In the lab, BiTeCl (P63mc) shows a formation enthalpy of -165.2 kJ/mol (298 K, from decomposition vapour pressure data). orthorhombic bismuth tellurium chloride (BiTeCl) (Pnma) was studied in r²SCAN+rVV10, where its E_form equals -0.69 eV atom⁻¹.
Within DFT (PBEsol), K2Sn2O3 (R32) is found to have a calculated E_g^dir of 1.07 eV.